According to LDA, HgAg2GeS3Te (Cm, #8) has an E_form of -0.22 eV/atom. According to PET-OMat-S (machine-learned potential), ordered Al0.5Ga0.5Co (Fm-3m, #225) (remark: without LO-TO splitting) has a top zone-centre optical mode of 324 cm⁻¹. At the r2SCAN level, Al2TiMg5 (C222, #21) shows a density of electronic states g(E) within roughly 0.4 eV on either side of the Fermi level of 0.496 states/eV per atom, a spin polarization P close to the Fermi level of -2.42 %, a highest Gamma-point phonon wavenumber of the calculated cell of 300.4 cm⁻¹, a highest spin moment of any atom of 1.518 μB and a mixing energy relative to Ti3Al and Mg3Al in the I4/mmm structure of 47.16 meV atom⁻¹. According to LDA, AgRbS (P63/mmc, #194) has an E_form of -0.73 eV/atom. According to r2SCAN, Pb3S2Te (P-3m1, #164) has a lattice parameter a of 4.356 angstrom, a lattice parameter c of 10.65 angstrom, a volumetric mass density of 7.715 g/cm^3 and a mean nearest-neighbour distance of 3.044 angstrom. At the PBEsol level, VCuAgSO3 (P1, #1) shows an E_form of -1.12 eV/atom. At the r2SCAN level, InCuPt2 (I4/mmm, #139) shows a calculated energy gap of 0.00 eV. According to r²SCAN+D3(BJ), Li2Ca2AsP (P-4m2) (remark: doubtful) has a harmonic mean of the directional hole effective masses of 2.056 m_e. At the r²SCAN+D3(BJ)-ATM level, Mg2La3Ag (P4/mmm) shows a mean atomic volume of 29.6 Å³ per atom. According to HSE06, LaPO4 (I41/a, #88) has an E_form of -3.12 eV/atom. Experiment gives LaPO4 (P21/c) a formation enthalpy of -1994 kJ/mol (powder, 298 K, oxide melt solution calorimetry). At the r2SCAN level, pyrite-type GeN2 shows a lattice parameter a of 4.678 angstrom, a volumetric mass density of 6.529 g/cm^3 and a mean nearest-neighbour distance of 1.639 angstrom. When it is measured, a = 4.67 Å. At the PBEsol level, ordered Hf0.5Zr0.5TaV2Ge2 (I4mm, #107) shows a density of electronic states g(E) within roughly 0.4 eV on either side of the Fermi level of 0.487 states/eV per atom, a highest Gamma-point phonon wavenumber of the calculated cell of 333.8 cm⁻¹ and a mixing energy relative to HfTaV2Ge2 and ZrTaV2Ge2 in the P4mm structure of 0.178 meV atom⁻¹.